{"formula": "Pb₃BiTe₂", "sg": "P3̄m1, No. 164", "xc": "r²SCAN+rVV10", "average volume per atom [Å3/atom]": 34}
{"formula": "Zr5Pt3", "sg": "P63/mcm", "xc": "r²SCAN", "average volume per atom [Å3/atom]": 20}
{"formula": "SrCaAlGeO6", "sg": "F-43m", "xc": "r²SCAN+rVV10", "average volume per atom [Å3/atom]": 11}
{"formula": "Zn₂Sn₃O₈", "sg": "C2/m, No. 12", "xc": "r²SCAN", "average volume per atom [Å3/atom]": 12}
{"formula": "GaAlP2", "sg": "Pmc21", "xc": "r²SCAN", "average volume per atom [Å3/atom]": 20}
{"formula": "SrHgO2", "sg": "R-3m", "experiment": "SrHgO2 (P3221): volume 20.14 Å³/atom (diffraction)", "xc": "r²SCAN", "average volume per atom [Å3/atom]": 20}
{"formula": "SiC", "sg": "P4₂/mnm, No. 136", "experiment": "SiC (24-layer polytype, R3m): volume 10.37 Å³/atom (diffraction)", "xc": "r²SCAN", "average volume per atom [Å3/atom]": 11}
{"formula": "TiGe₇O₁₆", "sg": "Fmmm, No. 69", "xc": "r²SCAN", "average volume per atom [Å3/atom]": 9}
{"formula": "tetragonal Mo2B", "sg": "I4/mcm", "experiment": "volume 12.15 Å³/atom (diffraction)", "xc": "r²SCAN", "average volume per atom [Å3/atom]": 12}
{"formula": "YThO₂N", "sg": "P3m1, No. 156", "xc": "r²SCAN", "average volume per atom [Å3/atom]": 15}
{"formula": "NaMn₂Te₃", "sg": "P6₃/mmc, No. 194", "xc": "r²SCAN", "average volume per atom [Å3/atom]": 27}
{"formula": "Pb₃As₄O₉", "sg": "R3m, No. 160", "xc": "HSE06", "average volume per atom [Å3/atom]": 18}